Co<sub>3</sub>O<sub>2</sub>(TeO<sub>3</sub>) [P-1]
functional: r²SCAN+U+rVV10
volume: 11.6 Å³ per atom

LiFeS<sub>2</sub> [R3m]
functional: DFT-r2SCAN
volume: 19.8 Å³ per atom

In<sub>2</sub>Ge<sub>2</sub>S<sub>3</sub> [P222<sub>1</sub>]
functional: r²SCAN+rVV10
volume: 24.9 Å³ per atom

Mg<sub>2</sub>HgO<sub>3</sub> [R-3m]
functional: r²SCAN+rVV10
volume: 11.7 Å³ per atom

MnFeHfN<sub>3</sub> [I4/mmm]
functional: DFT-r2SCAN
volume: 11.0 Å³ per atom

LiBa<sub>3</sub>RuIrO<sub>9</sub> [P6<sub>3</sub>mc]
functional: DFT-HSE06
volume: 13.8 Å³ per atom

MnFe<sub>8</sub> [I4/mmm]
functional: DFT-r2SCAN
volume: 11.9 Å³ per atom

NaSrAuHgAs<sub>2</sub> [P2<sub>1</sub>/m]
functional: r²SCAN+rVV10
volume: 23.8 Å³ per atom

Cu<sub>2</sub>ZnNiO<sub>5</sub> [P2/m]
functional: r²SCAN+U
volume: 9.9 Å³ per atom

Au<sub>2</sub>SeS<sub>4</sub> [P2<sub>1</sub>/m]
functional: DFT-r2SCAN
volume: 25.3 Å³ per atom

V<sub>2</sub>(CN<sub>2</sub>)N<sub>2</sub> [C2/m]
functional: DFT-r2SCAN
volume: 11.1 Å³ per atom

CrZn<sub>3</sub>P<sub>4</sub> [R-3m]
functional: r²SCAN+rVV10
volume: 17.9 Å³ per atom

Si<sub>2</sub>CO<sub>2</sub> [P2<sub>1</sub>]
functional: r²SCAN+rVV10
volume: 11.7 Å³ per atom

hexagonal Ge2Sb2Te5 [P-3m1]
functional: vdW-DF3-opt2
volume: 30.2 Å³ per atom

bismuth iron oxide [Pc]
functional: r²SCAN+U
volume: 13.6 Å³ per atom
measured: BiFeO3 (R3c): volume = 12.47 Å³/atom (295 K, diffraction)

Nb<sub>2</sub>VMn<sub>3</sub> [P6<sub>3</sub>/mmc]
functional: DFT-r2SCAN
volume: 14.6 Å³ per atom